DFT results

Formula; Symmetry; Case; Method; Remark; Result; experiment
white tin (Sn); -; -; r2SCAN meta-GGA; -; "density of states within about 0.2 eV of the Fermi level 0.440 states/eV per atom; mean Fermi velocity 13.45 10⁵ m/s"; -
GeSc2Se2Te2; I-4m2; -1.2% biaxial strain in the (001) plane; TASK; -; computed smallest direct gap 1.219 eV; -
cubic CaHfO6SrTi; F-43m; -; MACE-MPA-0 (machine-learned potential); -; volume 13.0 Å³/atom; -
tetragonal NbO6Sr2Ti; P4/mmm; +0.8% [110] uniaxial strain; PET-MAD-S 1.6 (machine-learned potential); -; volume 12.6 Å³/atom; -
orthorhombic Ge2Si3Sn; Imm2; -0.8% [100] uniaxial strain; DFT (PBEsol); -; volume 23.1 Å³/atom; -
HfZrSe4; -; sheet, -1.5% uniaxial strain along a shortest lattice vector; DFT (PBEsol); doubtful: the gap is so narrow that the bands may be inverted; hole mass (harmonic mean over directions) 0.154 m_e; -
AgCrSe2; R3m; +1% biaxial strain in the (0001) plane, other dimensions held; CHGNet 0.3.0 (machine-learned potential); without LO-TO splitting; highest zone-center phonon frequency 211 cm-1; unstrained AgCrSe2 (R3m): highest zone-centre phonon 263.7 cm⁻¹ (single crystal, in the basal plane, 14 K, infrared reflectivity)
full-Heusler Co2SiV; -; -; PET-OMat-S (machine-learned potential); -; volume 11.4 Å³/atom; -
rhombohedral AlAsGaSb; R3m; biaxially strained by -1% in the (0001) plane; PET-OMat-S (machine-learned potential); -; lowest optical phonon at the zone centre (negative if imaginary) 50.92 cm⁻¹; -
cubic InP; F-43m; -4.5% (001) biaxial strain, out-of-plane dimension fixed; GW (G₀W₀@PBE); -; computed smallest direct gap 1.433 eV; unstrained InP (F-43m): band gap 1.3 eV (300 K)
rhombohedral AuPd; R-3m; +2.25% (10-10) biaxial strain, out-of-plane dimension fixed; EAM (force field); -; "energy relative to the unstrained cell 17.71 meV/atom; mean in-plane stress, positive in tension 7.471 GPa"; -
Bi2RuCoO6; C2/m; at 3 GPa; r2SCAN meta-GGA; -; "lattice constant a 5.709 Å; lattice constant b 5.344 Å; lattice constant c 7.986 Å; density 9.187 g/cm³; mean distance to the nearest neighbour 2.009 Å; mean distance from the Co site to its 6 nearest neighbours 1.973 Å"; -
monoclinic C5GeSi4; Cm; -1.5% [010] uniaxial strain; GLLB-SC; -; computed smallest direct gap 2.963 eV; -
monoclinic Fe4LaSi4Ti; C2/m; -; DFT (PBEsol); doubtful: it includes the strain energy of another functional's geometry; formation energy -0.53 eV/atom; -
monoclinic GeSi; Cm; -; HSE06@PBE; -; computed band gap 1.06 eV; Si0.5Ge0.5 (alloy, amorphous): optical gap 1.45 eV (film, hydrogenated a-Si,Ge:H, about 50 at.% Ge, glow discharge, Tauc plot)
tetragonal Ga2InN3; I-4m2; -1% [001] uniaxial strain; DFT (PBE); -; "hole mass (harmonic mean over directions) 0.177 m_e; energy relative to the unstrained cell 0.578 meV/atom; uniaxial stress, positive in tension -1.246 GPa"; -